Formula, Space group, Case, experiment, Functional, Remark, Volume [Å³ per atom]
γ-magnesium silver antimonide, -, -, MgAgSb (I-4c2): volume = 22.27 Å³/atom (diffraction), r2SCAN, -, 23.0
B11 ZrAg, "P4/nmm, tetragonal", -, volume = 19.85 Å³/atom (diffraction), MACE-MPA-0 (machine-learned potential), doubtful: it relaxed to a cell whose proportions differ from the given one's by over 8%, 20.1
antifluorite dilithium telluride, -, -, volume = 22.93 Å³/atom (diffraction), PBEsol, -, 22.4
CsCl-type ZrRu, -, "biaxial ε∥ = -1.5%, (001) plane", unstrained ZrRu (Pm-3m): volume = 17.16 Å³/atom (diffraction), PBE, -, 17.2
ordered AlP0.5Sb0.5, "P-4m2, tetragonal", -, -, PBE, -, 25.2
LiH, Fm-3m, -, volume = 8.16 Å³/atom (diffraction), PBEsol, -, 7.8
PtSnO2, R-3m, -, -, PET-OMat-S (machine-learned potential), -, 15.1
O1 S1 Ti1, "P2_13, cubic", -, -, LDA, -, 12.6
half-Heusler HfNiSn, F-43m, at 12 GPa, HfNiSn (F-43m) at ambient pressure: volume = 18.76 Å³/atom (diffraction), PET-OMAD-S (machine-learned potential), -, 17.0
cubic boron nitride, -, under an applied pressure of 4 GPa, BN (F-43m) at ambient pressure: volume = 5.91 Å³/atom (diffraction), r2SCAN+D3(BJ), -, 5.8
Nb, Im-3m, at 4 GPa, Nb (Im-3m) at ambient pressure: volume = 18.07 Å³/atom (diffraction), vdW-DF-cx, -, 17.3
Al1 In2 P1 Sb2, "I-4m2, tetragonal", -, -, r2SCAN, -, 30.0